DFT results

δ-WN [P-6m2]
functional: GGA-PBEsol
lattice constant a: 2.840 Å
lattice constant c: 2.884 Å
density: 16.30 g/cm³
mean distance to the nearest neighbour: 2.184 Å
shortest distance between two atoms: 2.184 Å
measured: a = 2.899, c = 2.832 Å (MoC type, hexagonal), density 15940 kg/m³ (hexagonal)

Sb2Te3 [Immm]
functional: PET-MAD-S 1.6 (machine-learned potential)
volume: 31.9 Å³ per atom
measured: Sb2Te3 (R-3m): volume 31.24 Å³/atom (diffraction)

PtNiGe2 [P21/m]
functional: DFT-LDA
volume: 14.5 Å³ per atom

ZrN, (10-10) film, about 8 Å thick, with Hf for the outermost Zr
functional: vdW-DF-C09
work function: 3.18 eV

V4MoWO16 [C2]
functional: DFT-LDA
formation energy: -2.47 eV per atom

Al2PAs [Cm]
functional: GGA-PBEsol
lattice constant a: 20.45 Å
lattice constant b: 3.942 Å
lattice constant c: 6.821 Å

In2Ga2As3Sb [R3m]
functional: MACE-MPA-0 (machine-learned potential)
shear modulus (Hill average): 23.31 GPa
Young's modulus (Hill average): 60.73 GPa
elastic constant C11: 88.40 GPa
elastic constant C12: 35.20 GPa
elastic constant C13: 29.53 GPa
elastic constant C33: 96.92 GPa

TiNbO4 [I-4m2]
functional: GGA-PBE
remark: doubtful
density of states within about 0.4 eV of the Fermi level: 0.506 states/eV per atom
spin polarisation near the Fermi level: 56.24 %